Calculated properties

At the SCAN+rVV10 level, As2 B4 P1 Sb1 [Pmm2] shows a volume per atom of 14.1 Å³ per atom. According to SOGGA, ordered TaAs0.25P0.75 [Cm] has a volume per atom of 15.7 Å³ per atom. According to rSCAN, Ni1 Ru1 Sc1 Zn1 [Pmmm] has a volume per atom of 14.0 Å³ per atom. At the r²SCAN level, Cu3Au-type Pd3Sn (+2% (110) biaxial strain) shows a volume per atom of 16.4 Å³ per atom. When unstrained Pd3Sn (Pm-3m) is measured, the volume is 15.71 Å³/atom (diffraction). According to PBEsol, Zn2HgSTe2 [Imm2] has a volume per atom of 26.8 Å³ per atom. According to HSE06, wurtzite-kesterite CZSiS (under uniaxial strain of +1% in the [100] direction) has a volume per atom of 18.5 Å³ per atom. When unstrained Cu2ZnSiS4 (Pmn21) is measured, the volume is 18.26 Å³/atom (296 K, diffraction). At the PBEsol level, C4 Co1 Hg1 N4 S1 Se3 [P1] shows a volume per atom of 21.4 Å³ per atom. According to PET-MAD-S 1.6 (machine-learned potential), IrPb [Cmcm] has a volume per atom of 21.1 Å³ per atom. Measurements on IrPb (P63/mmc) find a volume of 19.21 Å³/atom (diffraction). At the SevenNet-l3i5 (machine-learned potential) level, Al1 F6 Sr1 [Fm-3m] shows a volume per atom of 18.9 Å³ per atom. At the PET-OMAD-S (machine-learned potential) level, Ba1 Ga1 Pd1 Sr1 [R3m] (at p = 4 GPa) shows a volume per atom of 29.4 Å³ per atom. At the LDA level, ordered Sn0.5Si0.25Ge0.25 [Imm2] shows a volume per atom of 26.5 Å³ per atom. According to HSE06, Cu3 Ti5 [P4/mmm] has a volume per atom of 15.1 Å³ per atom.